First-principles data

* rutile-type tungsten dioxide, +0.5% isotropic strain within the (100) plane: r2SCAN volume 11.1 Å³ per atom; vs experiment: unstrained WO2 (P21/c): volume 11.09 Å³/atom (diffraction)
* Cu7Ag (Fm-3m): HSE06 volume 12.8 Å³ per atom